- D022 TiAl3, +1.6% axial strain in the [001] direction: PBEsol average transverse strain -0.228 %
- WC-type NbN: r2SCAN average volume per atom 10.9 Å3/atom; vs experiment: volume 10.44 Å³/atom (diffraction)